Compound; Symmetry; Case; Method; Remark; Result; experimental value
CdI2-type HfS2; -; -; r2SCAN0; -; theoretical minimum direct energy gap 3.709 eV; -
Al2GaN3; Immm, orthorhombic; at 2 GPa; PBEsol+SOC; -; theoretical minimum direct energy gap 2.905 eV; Al2GaN3 (alloy, P63mc): band gap 4.87 eV (film, optical transmittance and reflectance)
Al3Ga2N5; Imm2, orthorhombic; at 10 GPa; rMGGAC; doubtful: the run may have ended in a false, metastable or unconverged electronic or spin state; theoretical minimum direct energy gap 4.172 eV; Al0.6Ga0.4N (alloy, wurtzite, P63mc): band gap 4.72 eV (film, 295 K, optical transmission)
Mg2P4PbSi; I-4, tetragonal; keeping the Mg2PbSiAs4 lattice; rVV10; -; theoretical minimum direct energy gap 0.761 eV; -
WMo3SSe7; P3m1; at 6 GPa; HSE06+D3(BJ); -; theoretical minimum direct energy gap 1.612 eV; -
CdGeLi2S3Se; Cm, monoclinic; -; LC-ωPBE; -; theoretical minimum direct energy gap 7.956 eV; -
AgBa2Cu3O4; C2/m, monoclinic; -; DD-RSH-CAM+SOC; -; theoretical minimum direct energy gap 3.659 eV; -
AlGa2N5Sc2; R3m, rhombohedral; -; evGW0@r2SCAN; -; theoretical minimum direct energy gap 2.738 eV; -
BeMg3N2O; P4/mmm, tetragonal; -; HSE06; -; theoretical minimum direct energy gap 2.568 eV; -
Pb7Se8Sn; Fm-3m, cubic; -; r2SCAN0; -; theoretical minimum direct energy gap 1.058 eV; -
MgO8S2Sr; R-3, rhombohedral; keeping the BaMgS2O8 lattice; evGW0@r2SCAN; -; theoretical minimum direct energy gap 9.244 eV; -
Ga3BAs4; P-4m2; -; PBEsol; -; theoretical minimum direct energy gap 0.490 eV; -
HfS6SnZr; Cm, monoclinic; +1% (001) biaxial strain; HSE06+D3(BJ); -; "theoretical minimum direct energy gap 1.813 eV; strain-induced change in total energy 2.235 meV/atom; mean in-plane stress (negative in compression) 1.638 GPa"; -
wurtzite AlP; P63mc; -; r2SCAN50; -; theoretical minimum direct energy gap 5.583 eV; AlP (F-43m): smallest direct gap 3.56 eV (300 K)
As2BRb3; C2/c, monoclinic; shear strain of +3.6% between the [001] and [010] directions; LDA; -; theoretical minimum direct energy gap 1.635 eV; -
CdHgO2; P63/mmc, hexagonal; -; PBEsol; -; theoretical minimum direct energy gap 0.329 eV; -
AlO3Y; R-3c, rhombohedral; -; rMS-RPBEl; -; theoretical minimum direct energy gap 5.465 eV; -
BiNa2O4Y; P2/m, monoclinic; at 2.5 GPa; HSE06; -; theoretical minimum direct energy gap 3.440 eV; -
AlBN2; Pm, monoclinic; ε_[100] = +1%, uniaxial; HSE06; -; theoretical minimum direct energy gap 4.376 eV; -
Cs3Na2P2Rb; P3m1, trigonal; -; B3PW91; -; theoretical minimum direct energy gap 1.404 eV; -
HgILiSe; R3m, rhombohedral; -; PBEsol; -; theoretical minimum direct energy gap 0.176 eV; -
BiInO7Y2; Ama2, orthorhombic; -; HSE06; -; theoretical minimum direct energy gap 2.871 eV; -
SrAl2S4; I422; -; evGW@r2SCAN; -; theoretical minimum direct energy gap 6.024 eV; -
Br6In2KSc; R3, rhombohedral; -; HSE06; -; "theoretical minimum direct energy gap 3.699 eV; Voigt–Reuss–Hill shear modulus 3.14 GPa; isotropic Young's modulus in the Voigt–Reuss–Hill (VRH) scheme 8.67 GPa; stiffness matrix element C11 19.38 GPa; stiffness matrix element C12 14.86 GPa; stiffness matrix element C13 9.04 GPa"; -